Calculations on monoclinic HfTiSe₄ (P2/m, no. 10) with r2SCAN+rVV10 yield a formation enthalpy of -1.41 eV atom⁻¹. With DFT-r2SCAN, we obtain for hexagonal LaIr₅ (P6/mmm, no. 191) a ⟨q_Bader⟩(La) of 1.69 e and a ⟨q_Bader⟩(Ir) of -0.34 e. With DFT-r2SCAN, we obtain for orthorhombic V₃IrN (Cmcm, no. 63) an occupation n_3d per V atom of 3.8, a barycentre of the filled part of the V 3d band referenced to the Fermi energy of -2.39 eV, an occupation n_5d per Ir atom of 7.9, a barycentre of the filled part of the Ir 5d band referenced to the Fermi energy of -3.72 eV, an occupation n_2p per N atom of 4.1 and a barycentre of the filled part of the N 2p band referenced to the Fermi energy of -6.43 eV. Calculations on monoclinic Sr₂MgAu₂ (C2/m, no. 12) with DFT-r2SCAN yield a shortest Mg–Au bond length of 2.75 Å and a shortest Sr–Au bond length of 3.23 Å. With r2SCAN+rVV10, we obtain for C12H10ClF3O3 (P-1) an occupation n_3p per Cl atom of 5.0, a VBM-referenced center of mass of the occupied Cl 3p partial DOS of -3.55 eV, an occupation n_2p per F atom of 5.1 and a VBM-referenced center of mass of the occupied F 2p partial DOS of -6.38 eV. Calculations on trigonal Ti₅Ni₇ (P-3m1, no. 164) with DFT-r2SCAN yield a magnetization M of 0.00 μB per atom. With DFT-r2SCAN, we obtain for Co4RhAl5 (P4/mmm) a free-carrier plasma frequency of 3.95 eV, a v_F,rms of 5.42 ×10⁵ m/s, a bulk resistivity × electron mean free path of 17.9 ×10⁻¹⁶ Ω m², a ħω_p,min of 2.68 eV, a ħω_p (max) of 4.46 eV and a resistivity × MFP along the best axis of 13.5 ×10⁻¹⁶ Ω m². Calculations on the Mössbauer hyperfine parameters of 151Eu in tetragonal Eu₂CoAl₄Ge₂ (I4/mmm, no. 139) with DFT-r2SCAN yield a Eu Mössbauer isomer shift with respect to EuF₃ of -7.6 mm/s, a europium nuclear quadrupole coupling e²Qq of 6.12 mm/s, an electric field gradient V_zz at Eu of 4.87 ×10²¹ V/m² and a η of the EFG at Eu of 0.00. With DFT-r2SCAN, we obtain for Ti5PtSb3 (P63/mcm) an unscreened Drude plasma frequency ħω_p of 2.37 eV, a smallest eigenvalue of the unscreened plasma frequency tensor of 2.10 eV, a lowest plasmon energy of 17.04 eV, a −ε_1/ε_2 at 633 nm of 0.04, a solar absorptance at zero transmittance of 45 % and a visible light transmittance of a 10 nm film of 28 %. Calculations on monoclinic SrCuNiF₆ (C2, no. 5) with r2SCAN+U yield an E_hull of 34 meV/atom and a mass density of 4.27 g/cm3. Calculations on MgH2 (Pbca) with DFT-r2SCAN yield a formation enthalpy of -0.22 eV atom⁻¹. Measurements on MgH2 (P42/mnm) find a formation enthalpy of -76.1 kJ/mol, or -0.263 eV per atom. With DFT-r2SCAN, we obtain for monoclinic Ag₈InGa₄ (C2/m, no. 12) an average QTAIM atomic volume of Ag of 17.9 Å³, an average QTAIM atomic volume of In of 19.2 Å³ and an average QTAIM atomic volume of Ga of 16.2 Å³. With r2SCAN+U, we obtain for monoclinic Sr₄V₄O₁₁ (Pm, no. 6) a shear modulus μ of 79.1 GPa, an E of 200 GPa, a Poisson ratio (ν) of 0.27, a mass density of 5.13 g/cm3, a bulk modulus B of 141 GPa and a universal elastic anisotropy index of 0.21. Calculations on tetragonal tungsten bronze K₂CeTa₅O₁₅ with r2SCAN+U yield an absolute local spin moment on Ce including SOC of 0.94 Bohr magnetons and a total spin moment M_spin with spin–orbit coupling (SOC) of 0.99 μB per formula unit. Calculations on tetragonal Nb₄NiAs (P4/mcc, no. 124) with DFT-r2SCAN yield a L* of 81, a CIELAB red-green coordinate a* of -1, a b* (CIELAB color) of 3 and a chroma (C*_ab) of 4. With r2SCAN shifted to the HSE06 gap, we obtain for Ba3CaRhO6 (R-3c) a n_⊥c (λ = 589 nm) of 1.78 and a n_c(589 nm) of 1.36. Calculations on monoclinic Ti₄Se₅S (C2/m, no. 12) with DFT-r2SCAN yield an occupation n_3d per Ti atom of 2.9, a barycentre of the filled part of the Ti 3d band referenced to the Fermi energy of -2.84 eV, an occupation n_4p per Se atom of 4.5, a barycentre of the filled part of the Se 4p band referenced to the Fermi energy of -3.35 eV, an occupation n_3p per S atom of 4.5 and a barycentre of the filled part of the S 3p band referenced to the Fermi energy of -6.39 eV. Calculations on Cu3MnTe2S2 (Cmm2) with DFT-r2SCAN yield an occupation n_3d per Cu atom of 9.7, a barycentre of the filled part of the Cu 3d band referenced to the Fermi energy of -2.61 eV, an occupation n_3d per Mn atom of 5.6, a barycentre of the filled part of the Mn 3d band referenced to the Fermi energy of -2.79 eV, an occupation n_5s per Te atom of 1.9 and a barycentre of the filled part of the Te 5s band referenced to the Fermi energy of -11.34 eV. With DFT-r2SCAN, we obtain for monoclinic Ti₄VFe (C2/m, no. 12) a Ti 3d partial density of states at the Fermi level per eV per Ti atom of 0.71, a V 3d partial density of states at the Fermi level per eV per V atom of 0.68 and a Fe 3d partial density of states at the Fermi level per eV per Fe atom of 0.30. With DFT-r2SCAN, we obtain for Zr3ZnO (Cmcm) a B_0 of 143 GPa. With r2SCAN shifted to the HSE06 gap, we obtain for rhombohedral TlReF₆ (R-3m, no. 166) a n(0) of 1.69, an electronic part of the relative permittivity (ε_el) of 2.86, a real part of the complex refractive index at 589 nm of 1.03, a Δn(λ → ∞) of 0.009, a 589 nm birefringence of 0.602 and a photon energy at which the direct absorption coefficient reaches 1 μm⁻¹ of 1.97 eV. Calculations on orthorhombic Th₃WN₆ (Cmc2₁, no. 36) with DFT-r2SCAN yield a hole eff. mass (c direction) of 0.84 m_e, a hole effective mass along the b axis of 4.1 m_e and a hole effective mass along the a axis of 15 m_e. Calculations on monoclinic Mg₂WN₃ (C2/c, no. 15) with DFT-r2SCAN yield a calculated band gap with SOC of 0.00 eV. Calculations on ScIrGaAl4 (P4/mmm) with DFT-r2SCAN yield a V/N of 16.9 Å3/atom. With DFT-r2SCAN, we obtain for monoclinic NaLiCuH₃ (P2₁/m, no. 11) a V/N of 11.4 Å3/atom. Calculations on orthorhombic Sc₅HfCo₆ (Cmmm, no. 65) with DFT-r2SCAN yield an occupation n_3d per Sc atom of 2.0, a barycentre of the filled part of the Sc 3d band referenced to the Fermi energy of -1.73 eV, an occupation n_5d per Hf atom of 3.2, a barycentre of the filled part of the Hf 5d band referenced to the Fermi energy of -2.20 eV, an occupation n_3d per Co atom of 7.9 and a barycentre of the filled part of the Co 3d band referenced to the Fermi energy of -1.69 eV. Calculations on hexagonal La₃MnAl₃Ge₂ (P-62m, no. 189) with DFT-r2SCAN yield a maximum sphere-projected spin moment of 3.62 Bohr magnetons. With r2SCAN+rVV10, we obtain for tetragonal Ba₂Pt₄SnBi₃ (P-4m2, no. 115) a formation enthalpy of -0.71 eV atom⁻¹. Calculations on Ca2MnPt3Ge4 (P-4m2) with DFT-r2SCAN yield a V/N of 18.8 Å3/atom. With DFT-r2SCAN, we obtain for trigonal RbInW₂O₈ (P-3m1, no. 164) an ab-plane hole mass of 3.6 m_e and a hole eff. mass (c direction) of 3.9 m_e. Calculations on ScRuH (Pmma) with DFT-r2SCAN yield a V/N of 11.9 Å3/atom. With DFT-r2SCAN, we obtain for Pd5Cd (Cmmm) a density of states at the Fermi level of 1.04 per eV per atom.